Calculated properties

Q: What does revPBE give for SrAg4As2 in R-3m?
A: The cell volume per atom is 22 Å^3/atom.

Task: estimate the PBEsol result for vacancy-ordered double perovskite cesium hexachlorotungstate(IV).
Answer: cell volume per atom 28 Å^3/atom
When it is measured, the volume is 29.87 Å³/atom (293 K, diffraction).

Task: estimate the PBEsol result for Sc2AlP3 in #187 (at 7.5 GPa).
Answer: cell volume per atom 17 Å^3/atom

Task: estimate the SevenNet-0 (machine-learned potential) result for IrPtGeSi in #31.
Answer: cell volume per atom 16 Å^3/atom

Q: What does rigid-ion Morse (force field) give for ilmenite-type ZnGeO3 in R-3?
A: The cell volume per atom is 10 Å^3/atom.

Q: What does GFN1-xTB (tight binding) give for Si3Ge2Sn in #44 (-1% biaxial strain in the (001) plane)?
A: The cell volume per atom is 24 Å^3/atom.

Task: estimate the PBEsol result for Y2Lu5GaN8 in #123.
Answer: cell volume per atom 13 Å^3/atom

Q: What does PBEsol give for dizirconium silicide (Zr2Si) in #140 (+1.5% biaxial strain in the (001) plane)?
A: The cell volume per atom is 19 Å^3/atom.
In experiments on unstrained Zr2Si (I4/mcm), the volume is 19.39 Å³/atom (diffraction).

Task: estimate the PBE+D3(BJ) result for ordered In0.25Ga0.75Te in #156 (-1% uniaxial strain along [1-100]).
Answer: cell volume per atom 31 Å^3/atom

Task: estimate the PBE result for TiVCo2Si2 in #11.
Answer: cell volume per atom 13 Å^3/atom

Task: estimate the PBE result for Co2NiSi6 in #139 (-1% uniaxial strain along [110]).
Answer: cell volume per atom 13 Å^3/atom

Task: estimate the r2SCAN result for tungsten trisulfide (WS3) in #221 (+3% biaxial strain in the (001) plane).
Answer: cell volume per atom 27 Å^3/atom

Q: What does PET-OMAD-S+D3(BJ) (machine-learned potential) give for 1T-hafnium diselenide in #164 (-1.6% biaxial strain in the (0001) plane)?
A: The cell volume per atom is 22 Å^3/atom.

Task: estimate the PBE+D3(BJ) result for BiSb3Te6 in #160.
Answer: cell volume per atom 32 Å^3/atom

Task: estimate the PBEsol result for ZrB12 in Fm-3m.
Answer: cell volume per atom 8 Å^3/atom
In the lab, it shows a volume of 7.82 Å³/atom (293 K, diffraction).

Q: What does LDA give for ZnMnSeTe in R-3m (spins alternating (10-10) planes)?
A: The cell volume per atom is 19 Å^3/atom.